GeS, sheet by DFT-LDA → harmonic mean of the directional hole effective masses 0.185 m₀
1T-tantalum(IV) sulfide, at 8 gigapascals by PBE+D3(BJ) → density of states N(E) averaged over approximately E$_{F}$ ± 0.2 eV 0.404 states/eV per atom, average band velocity magnitude at E$_{F}$ 6.404 10⁵ m/s, ħω_p (directional average) 5.341 eV, intraband plasma energy for polarisation parallel to the basal plane 5.995 eV, ħω_p,c 3.704 eV, ρ$_{0λ}$ averaged over transport directions 11.71 10⁻¹⁶ Ω m² [experimental value: TaS2 (P63/mmc): plasma energy = 2.98 eV (roughly, in the basal plane, from the integrated optical conductivity, on a single crystal); TaS2 (P63/mmc) at ambient pressure: plasma energy = 2.98 eV (single crystal, in the basal plane, in-plane reflectivity)]
monoclinic Ni$_{3}$Ga$_{2}$Sn$_{2}$ (space group No. 8), -1% uniaxial deformation along [100] by DFT-LDA → density of states N(E) averaged over approximately E$_{F}$ ± 0.2 eV 0.453 states/eV per atom, strain energy 0.471 meV/atom, applied uniaxial stress (σ > 0 for tension) -0.861 GPa
orthorhombic In$_{4}$S$_{3}$Te$_{3}$ (space group No. 71), at 2 gigapascals by DFT-LDA → cell parameter a 4.139 Å, b-axis length 5.795 Å, cell parameter along the c axis 19.85 Å, crystallographic density D$_{x}$ 6.546 g/cm^3, mean nearest-neighbour (NN) spacing 2.773 Å, avg. 1NN shell distance (In site) 2.836 Å
orthorhombic In$_{2}$GaTl$_{2}$Sb$_{5}$ (space group No. 44) by GGA-PBE (remark: doubtful) → density of states N(E) averaged over approximately E$_{F}$ ± 0.2 eV 0.058 states/eV per atom
orthorhombic ZrTiVSi$_{3}$ (space group No. 38) by PET-OMat-S (machine-learned potential) → G$_{H}$ 66.20 GPa, Hill-averaged Young's modulus 169.8 GPa, Hill-averaged Poisson ratio 0.283, polycrystalline longitudinal elastic wave velocity v$_{l}$ 6.703 km/s, aggregate shear-wave velocity V$_{S}$ 3.689 km/s, Debye temperature (elastic) 489.9 K
tetragonal Na$_{2}$Mn$_{2}$AsP (space group No. 99) by MACE-MPA-0 (machine-learned potential) (remark: not the ground state) → G$_{H}$ 27.06 GPa, Hill-averaged Young's modulus 63.91 GPa, single-crystal elastic constant C11 83.09 GPa, single-crystal elastic constant C12 22.65 GPa, single-crystal elastic constant C13 18.70 GPa, single-crystal elastic constant C33 37.33 GPa
monoclinic NbTi$_{3}$Si$_{4}$ (space group No. 6) by GGA-PBEsol → density of states N(E) averaged over approximately E$_{F}$ ± 0.2 eV 0.484 states/eV per atom
orthorhombic GeZr$_{2}$SiO$_{8}$ (space group No. 65), Cmm2 ordered phase, 80% dissimilar pairs by r²SCANh (remark: doubtful: it includes the strain energy of another functional's geometry) → energy relative to the Cmm2 ordering with 60% unlike pairs 16.62 meV/atom
monoclinic GeSiO$_{4}$ (space group No. 5) by GGA-PBE → atomic volume 16.1 Å3/atom
monoclinic Ru$_{2}$Pd$_{2}$GeSi$_{3}$ (space group No. 6) by PET-OMat-S (machine-learned potential) → G$_{H}$ 73.13 GPa, Hill-averaged Young's modulus 190.0 GPa
trigonal HgZnTe$_{2}$ (space group No. 156), +0.5% uniaxial deformation along [0001] by GGA-PBEsol (remark: without LO-TO splitting) → highest-frequency Γ mode without LO–TO splitting 171 cm-1
monoclinic TaNbW$_{2}$O$_{8}$ (space group No. 6), +1% uniaxial deformation along [001] by r²SCAN → cell parameter a 4.929 Å, b-axis length 2.765 Å, cell parameter along the c axis 10.04 Å, crystallographic density D$_{x}$ 9.341 g/cm^3, mean nearest-neighbour (NN) spacing 1.983 Å, minimum distance from Nb to its nearest neighbors 2.015 Å
Ga4N3Sb (space group P3m1), at 2 GPa by DFT-LDA → atomic volume 14.5 Å3/atom
1T-SnSSe by PBE+D3(BJ) → m$_{e}$* 0.32 m₀
tetragonal Hf$_{2}$Pd (space group No. 139) by GGA-PBEsol → atomic volume 18.8 Å3/atom [experimental value: volume = 19.48 Å³/atom (diffraction)]
orthorhombic Ta$_{2}$NbP$_{3}$ (space group No. 26) by MACE-MPA-0 (machine-learned potential) → G$_{H}$ 49.79 GPa, Hill-averaged Young's modulus 134.1 GPa, Hill-averaged Poisson ratio 0.347, polycrystalline longitudinal elastic wave velocity v$_{l}$ 4.731 km/s, aggregate shear-wave velocity V$_{S}$ 2.292 km/s, Debye temperature (elastic) 304.4 K
cubic BeBi$_{3}$PS$_{4}$ (space group No. 215) by DFT-LDA (remark: doubtful) → m$_{e}$* 0.31 m₀
tetragonal Na$_{4}$SnS$_{4}$ (sodium tetrathiostannate) (space group No. 114), -1% uniaxial deformation along [110] by GGA-PBE → m$_{e}$* 0.32 m₀
orthorhombic LiAgH$_{2}$O$_{2}$ (space group No. 28) by GGA-PBEsol → atomic volume 9.2 Å3/atom
cubic Sc$_{3}$GaGe (space group No. 221) by rev-vdW-DF2 → G$_{H}$ 35.58 GPa, Hill-averaged Young's modulus 88.62 GPa, single-crystal elastic constant C11 168.1 GPa, single-crystal elastic constant C12 2.97 GPa, single-crystal elastic constant C44 18.62 GPa, Hill-averaged Poisson ratio 0.245
trigonal Mg$_{3}$Sb$_{2}$ (magnesium antimonide) (space group No. 164), biaxially strained by -2.25% in the (0001) plane, cell otherwise fixed by GW (G₀W₀@PBEsol) → theoretical E$_{gap}$ 0.63 eV [experimental value: unstrained Mg3Sb2 (hexagonal, P-3m1): band gap = 0.82 eV]
cryolite-type Na$_{3}$ScCl$_{6}$ by GGA-PBE → atomic volume 24.6 Å3/atom
cubic YHg (space group No. 221) by r²SCAN → density of states N(E) averaged over approximately E$_{F}$ ± 0.2 eV 0.762 states/eV per atom, average band velocity magnitude at E$_{F}$ 4.837 10⁵ m/s
monoclinic Cs$_{2}$HgBr$_{4}$ (cesium tetrabromomercurate(II)) (space group No. 4), in the Cs$_{2}$HgI$_{4}$ lattice by GGA-PBEsol → theoretical E$_{gap}$ 2.72 eV
WZ indium(III) phosphide by GGA-PBEsol → aggregate shear-wave velocity V$_{S}$ 2.588 km/s, Debye temperature (elastic) 292.6 K [experimental value: InP (zincblende, F-43m): transverse speed of sound = 3.1 km/s (300 K), Debye temperature = 321 K (300 K)]
trigonal Mg$_{3}$Hg$_{3}$S$_{5}$Se (space group No. 156) by revPBE → harmonic mean of the directional hole effective masses 0.271 m₀
NaCl-type tin(II) sulfide by r²SCAN → atomic volume 24.5 Å3/atom [experimental value: volume = 24.39 Å³/atom (diffraction)]
tetragonal Sr$_{2}$PNbO$_{6}$ (space group No. 123) by GGA-PBE → density of states N(E) averaged over approximately E$_{F}$ ± 0.2 eV 0.093 states/eV per atom
B2NP (space group R3m) by MS2 → heat of formation -0.33 eV/atom
cubic WO$_{2}$ (tungsten dioxide) (space group No. 225) by DFT-LDA → atomic volume 9.6 Å3/atom [experimental value: WO2 (P21/c): volume = 11.09 Å³/atom (diffraction)]
monoclinic Y$_{3}$AlO$_{6}$ (space group No. 8), biaxially strained by +2.4% in the (001) plane by GGA-PBEsol → theoretical E$_{gap}$ 3.66 eV